Calculated properties

CuAuAgIn (space group F-43m) by PBEsol -> cell volume per atom 16.5 Å³/atom
F6 Sr1 V1 (space group Fm-3m) by PET-OMat-S (machine-learned potential) -> cell volume per atom 20.1 Å³/atom
Hf1 Mg1 N2 (space group P3m1) by PBEsol -> cell volume per atom 12.3 Å³/atom
Ge1 Mg1 Zn1 (space group P63/mmc) by r²SCAN+SOC -> cell volume per atom 18.6 Å³/atom
rocksalt CdS (space group Fm-3m), ε_biax = -1.5% in the (110) plane by r²SCAN -> cell volume per atom 20.0 Å³/atom; vs measured: unstrained CdS (F-43m): volume = 24.81 Å³/atom (diffraction)
C1 Nb1 Ti1 (space group P-3m1), P-3m1 atomic arrangement with 12% mixed pairs by r²SCAN -> cell volume per atom 13.7 Å³/atom
Al3 N4 Sb1 (space group Cm) by PET-OMat-S (machine-learned potential) -> cell volume per atom 14.6 Å³/atom
Pb7STe6 (space group R-3m), at 2 GPa by GFN1-xTB (tight binding) -> cell volume per atom 28.4 Å³/atom